First-principles data

[r2SCAN] TaTi₂HfSi₄ (Pmmm, no. 47), at 16 GPa: lattice constant a = 3.556 Å, lattice constant b = 4.270 Å, lattice constant c = 7.439 Å, density = 8.344 g/cm³, mean distance to the nearest neighbour = 2.546 Å, shortest distance from Si to its first shell of neighbours = 2.513 Å
[PBE+U] BaSrNi3F10 (C2/m): lattice constant a = 18.55 Å, lattice constant b = 5.954 Å, lattice constant c = 7.745 Å, β of the conventional cell = 110.8 °
[PBE] SnCsClI₂ (P4/mmm, no. 123), at 1 GPa: lattice constant a = 6.240 Å, lattice constant c = 5.478 Å, density = 4.211 g/cm³, mean distance to the nearest neighbour = 3.174 Å, shortest distance from I to its first shell of neighbours = 3.120 Å, longest distance from I to its first shell of neighbours = 3.120 Å
[PBEsol] ordered Sn₀.₂₅Si₀.₇₅O₂ (P2/m, no. 10), +0.75% [001] uniaxial strain: lattice constant a = 4.294 Å, lattice constant b = 2.812 Å, lattice constant c = 8.841 Å, density = 5.147 g/cm³, mean distance to the nearest neighbour = 1.816 Å, shortest distance from Sn to its first shell of neighbours = 1.991 Å
[PBE+U] CrTiY₂O₇ (Cmc2₁, no. 36): lattice constant a = 3.773 Å, lattice constant b = 25.38 Å, lattice constant c = 5.480 Å
[PBEsol] Sc2AlInN4 (Pmm2), -0.8% biaxial strain in the (001) plane: lattice constant a = 3.113 Å, lattice constant b = 4.436 Å, lattice constant c = 6.251 Å, density = 5.535 g/cm³, mean distance to the nearest neighbour = 2.160 Å, shortest distance from N to its first shell of neighbours = 2.112 Å
[PBEsol] Si (Pm3̄m, no. 221), biaxially strained by +2% in the (111) plane: lattice constant a = 2.523 Å, density = 2.909 g/cm³, mean distance to the nearest neighbour = 2.523 Å, shortest distance from Si to its first shell of neighbours = 2.523 Å, longest distance from Si to its first shell of neighbours = 2.523 Å, strain normal to the (111) plane = -3.135 %; vs expt.: unstrained Si (α): density 2.33 g/cm³ (298 K)
[PBEsol] ZrNbSi2 (Pmmm), at 7.5 GPa: lattice constant a = 3.655 Å, lattice constant b = 3.784 Å, lattice constant c = 4.531 Å, density = 6.367 g/cm³, mean distance to the nearest neighbour = 2.631 Å, shortest distance from Zr to its first shell of neighbours = 2.631 Å
[PBEsol] In₂GeSiO₇ (Cm, no. 8), biaxially strained by -2% in the (001) plane: lattice constant a = 6.389 Å, lattice constant b = 8.627 Å, lattice constant c = 4.954 Å, density = 5.471 g/cm³, mean distance to the nearest neighbour = 1.771 Å, shortest distance from In to its first shell of neighbours = 2.069 Å
[PBE] TiO₂ (anatase), biaxially strained by +2.4% in the (001) plane: lattice constant a = 3.894 Å, lattice constant c = 9.405 Å, density = 3.720 g/cm³, mean distance to the nearest neighbour = 1.978 Å, shortest distance from Ti to its first shell of neighbours = 1.978 Å, longest distance from Ti to its first shell of neighbours = 1.982 Å; vs expt.: unstrained TiO2 (anatase, I41/amd): a = 3.785, c = 9.514 Å, density 3.9 g/cm³
[PBEsol] ordered Sn₀.₂Si₀.₈C (P3m1, no. 156), biaxially strained by +1.5% in the (0001) plane: lattice constant a = 3.227 Å, lattice constant c = 13.02 Å, density = 4.119 g/cm³, mean distance to the nearest neighbour = 1.910 Å, shortest distance from Sn to its first shell of neighbours = 2.064 Å, longest distance from Sn to its first shell of neighbours = 2.191 Å
[PBE+D3(BJ)] BiSbTe₃ (P2/m, no. 10), +2% [010] uniaxial strain: lattice constant a = 7.451 Å, lattice constant b = 4.395 Å, lattice constant c = 10.36 Å, density = 7.160 g/cm³, mean distance to the nearest neighbour = 3.044 Å, shortest distance from Te to its first shell of neighbours = 2.989 Å
[rev-vdW-DF2] ordered MgSn₀.₅Ge₀.₅O₂ (Cm, no. 8), -3% [100] uniaxial strain: lattice constant a = 4.251 Å, lattice constant b = 4.360 Å, lattice constant c = 11.09 Å, density = 4.912 g/cm³, mean distance to the nearest neighbour = 2.063 Å, shortest distance from Ge to its first shell of neighbours = 1.924 Å
[PBE+U] Li4Ti5V3O16 (Cm): lattice constant a = 10.34 Å, lattice constant b = 5.942 Å, lattice constant c = 9.619 Å, β of the conventional cell = 90.00 °
[PBE] AuBiSeTe (P3m1), at 2 GPa: lattice constant a = 4.368 Å, lattice constant c = 7.507 Å, density = 8.200 g/cm³, mean distance to the nearest neighbour = 2.770 Å
[PBEsol] Ir₆WNb (P6̄m2, no. 187), +2% [0001] uniaxial strain: lattice constant a = 5.478 Å, lattice constant c = 4.490 Å, density = 20.35 g/cm³, mean distance to the nearest neighbour = 2.719 Å, shortest distance from Ir to its first shell of neighbours = 2.693 Å, longest distance from Ir to its first shell of neighbours = 2.785 Å
[PBE+D3(BJ)] ordered HfS₀.₅SeTe₀.₅ (P3m1, no. 156), at 1 GPa: lattice constant a = 3.688 Å, lattice constant c = 12.16 Å, density = 7.820 g/cm³, mean distance to the nearest neighbour = 2.651 Å, shortest distance from Hf to its first shell of neighbours = 2.544 Å, longest distance from Hf to its first shell of neighbours = 2.867 Å
[PBE] HfMoO5 (Pm), -3% uniaxial strain along [100]: lattice constant a = 3.845 Å, lattice constant b = 3.801 Å, lattice constant c = 6.661 Å, density = 6.115 g/cm³, mean distance to the nearest neighbour = 1.891 Å, shortest distance from Mo to its first shell of neighbours = 1.768 Å
[PBEsol] Ta₃CrV₂C₆ (C2/m, no. 12): lattice constant a = 9.905 Å, lattice constant b = 3.062 Å, lattice constant c = 8.571 Å, density = 10.79 g/cm³, mean distance to the nearest neighbour = 2.118 Å, β of the conventional cell = 114.5 °
[r2SCAN] MoPt2-type Ni₂V, +1% [100] uniaxial strain: lattice constant a = 2.528 Å, lattice constant b = 3.502 Å, lattice constant c = 7.549 Å, density = 8.367 g/cm³, mean distance to the nearest neighbour = 2.495 Å, shortest distance from Ni to its first shell of neighbours = 2.490 Å; vs expt.: Ni2V (Immm): a = 2.559, b = 3.549, c = 7.641 Å (diffraction, on the paper's own axes)
[PBE] GaAuLi₂ (F4̄3m, no. 216): lattice constant a = 6.254 Å, density = 7.617 g/cm³, mean distance to the nearest neighbour = 2.708 Å; vs expt.: a = 6.188 Å
[PBE] Ni₃PtFe₃ (R3m, no. 160), biaxially strained by +1.2% in the (0001) plane: lattice constant a = 2.635 Å, lattice constant c = 43.37 Å, density = 10.29 g/cm³, mean distance to the nearest neighbour = 2.502 Å, shortest distance from Ni to its first shell of neighbours = 2.470 Å, longest distance from Ni to its first shell of neighbours = 2.712 Å
[PBE] ordered Ga₁.₅Al₀.₅O₃ (Cm, no. 8), -1.2% [010] uniaxial strain: lattice constant a = 12.46 Å, lattice constant b = 3.020 Å, lattice constant c = 5.823 Å, density = 5.176 g/cm³, mean distance to the nearest neighbour = 1.851 Å, shortest distance from Al to its first shell of neighbours = 1.791 Å
[PBEsol] SrPtZnGa (R3m): lattice constant a = 4.379 Å, lattice constant c = 16.08 Å, density = 7.796 g/cm³, mean distance to the nearest neighbour = 2.695 Å
[PBEsol] Li₂HCl (R3̄m, no. 166), +1% [11̄00] uniaxial strain: lattice constant a = 3.349 Å, lattice constant c = 15.92 Å, density = 1.633 g/cm³, mean distance to the nearest neighbour = 2.282 Å, shortest distance from H to its first shell of neighbours = 2.230 Å, longest distance from H to its first shell of neighbours = 2.284 Å
[PBEsol] YNbB4 (Pmmm): lattice constant a = 3.150 Å, lattice constant b = 3.525 Å, lattice constant c = 5.521 Å, density = 6.095 g/cm³, mean distance to the nearest neighbour = 2.033 Å
[PBE+D3(BJ)] SnSTe (P2₁/m, no. 11): lattice constant a = 6.098 Å, lattice constant b = 3.873 Å, lattice constant c = 6.741 Å, density = 5.811 g/cm³, mean distance to the nearest neighbour = 2.718 Å, β of the conventional cell = 92.33 °
[r2SCAN] Si₂GeO₆ (C222, no. 21), biaxially strained by -2% in the (010) plane: lattice constant a = 5.017 Å, lattice constant b = 9.244 Å, lattice constant c = 5.545 Å, density = 2.903 g/cm³, mean distance to the nearest neighbour = 1.615 Å, shortest distance from Si to its first shell of neighbours = 1.596 Å
[r2SCAN] PbSn₂Si₅ (Cmm2, no. 35), biaxially strained by +1% in the (001) plane: lattice constant a = 8.329 Å, lattice constant b = 8.448 Å, lattice constant c = 5.884 Å, density = 4.693 g/cm³, mean distance to the nearest neighbour = 2.500 Å, shortest distance from Pb to its first shell of neighbours = 2.632 Å
[PBE] InGa7P5As3 (Cm), +1% uniaxial strain along [010]: lattice constant a = 26.15 Å, lattice constant b = 4.035 Å, lattice constant c = 6.905 Å, density = 4.494 g/cm³, mean distance to the nearest neighbour = 2.414 Å, shortest distance from As to its first shell of neighbours = 2.476 Å
[PBE] MoW₂O₉ (Cmmm, no. 65), biaxially strained by +1.6% in the (100) plane: lattice constant a = 7.425 Å, lattice constant b = 13.10 Å, lattice constant c = 3.891 Å, density = 5.334 g/cm³, mean distance to the nearest neighbour = 1.928 Å, shortest distance from W to its first shell of neighbours = 1.914 Å
[PBEsol] ordered Ta₀.₅Nb₀.₅VSi₂ (Pmmm, no. 47), at 2.5 GPa: lattice constant a = 3.380 Å, lattice constant b = 4.423 Å, lattice constant c = 7.470 Å, density = 7.256 g/cm³, mean distance to the nearest neighbour = 2.480 Å, mean distance from the V site to its 12 nearest neighbours = 2.683 Å